DFT results

SrCaAuBi [F-43m]; BEEF-vdW; volume: 31.0 Å3/atom
Pd4Pt4Ag [No. 139]; r2SCAN; volume: 15.3 Å3/atom
Rb2NaCaF6 [No. 225], under an applied pressure of 3 GPa; r2SCAN; volume: 16.2 Å3/atom
Na2TlInI4 [No. 10]; r2SCAN; volume: 38.5 Å3/atom
MgTiIrZn [No. 216]; SevenNet-0 (machine-learned potential); volume: 15.6 Å3/atom
VInBiF6 [No. 143]; MACE-MPA-0 (machine-learned potential) (remark: doubtful: it relaxed to a cell whose proportions differ from the given one's by over 8%); volume: 20.7 Å3/atom
CsPbCO3F [No. 187]; LDA; volume: 16.7 Å3/atom [lab value: volume = 18.35 Å³/atom (293 K, diffraction)]
Be4Si3CN8 [No. 5], -3.6% axial strain in the [001] direction; r2SCAN; volume: 7.9 Å3/atom
MgCd2S2Te [No. 156]; r2SCAN; volume: 27.6 Å3/atom
tetragonal YC2 [I4/mmm], -1% biaxial strain in the (001) plane; r2SCAN; volume: 13.7 Å3/atom [lab value: unstrained YC2 (I4/mmm): volume = 13.95 Å³/atom (diffraction)]
ZrS2 [R-3m]; rVV10; volume: 23.3 Å3/atom
CsGeF3 [P21/m]; PBEsol; volume: 22.4 Å3/atom
GaAl3As2PSb [Pm], -1% biaxial strain in the (001) plane; PET-OMAD-S (machine-learned potential); volume: 23.4 Å3/atom
ordered AlAs0.25Sb0.75 [No. 38], under an applied pressure of 2 GPa; PET-OMat-S (machine-learned potential); volume: 27.5 Å3/atom
MgAgZn [P-6m2]; WC; volume: 17.0 Å3/atom
TiW5Sb2 [No. 115]; PBEsol; volume: 16.4 Å3/atom
Y3Ga2InN6 [No. 12]; PBEsol; volume: 12.7 Å3/atom
InAlO3 [No. 194]; PBEsol; volume: 10.9 Å3/atom
InGaS3 [No. 36]; PET-OMAD-S+D3(BJ) (machine-learned potential); volume: 21.1 Å3/atom
WMo2Mn [No. 44]; r2SCAN; volume: 14.5 Å3/atom
ottemannite ditin trisulfide [No. 62]; LDA; volume: 22.1 Å3/atom [lab value: volume = 23.34 Å³/atom (diffraction)]
GaAl2PSb2 [Imm2]; GAM; volume: 27.2 Å3/atom
Y6Ge3SeS2 [No. 12]; PET-OMAD-S (machine-learned potential); volume: 23.1 Å3/atom
Rb3ClI2 [No. 164]; TM; volume: 43.6 Å3/atom
NiCuSb2 [No. 164], (11-20)-plane biaxial strain: +1%; SCAN+rVV10; volume: 18.0 Å3/atom [lab value: unstrained NiCuSb2 (P-3m1): volume = 18.26 Å³/atom (diffraction)]
Ca2PdZn2 [No. 71]; PET-OMat-S (machine-learned potential); volume: 22.5 Å3/atom
Ca2ZnNi2 [Immm], -0.8% biaxial strain in the (100) plane; r2SCAN; volume: 18.7 Å3/atom
In2Al3AsBi4 [No. 160]; r2SCAN+SOC; volume: 32.7 Å3/atom
HfIn6 [Fm-3m]; MACE-MPA-0 (machine-learned potential); volume: 25.4 Å3/atom
CoPdCu2N [P4/mmm], -1.5% biaxial strain in the (001) plane; r2SCAN; volume: 11.2 Å3/atom
TiAlC [No. 129]; PBEsol; volume: 12.0 Å3/atom
TaNiSi [F-43m], +1% biaxial strain in the (001) plane; MACE-MPA-0 (machine-learned potential); volume: 15.1 Å3/atom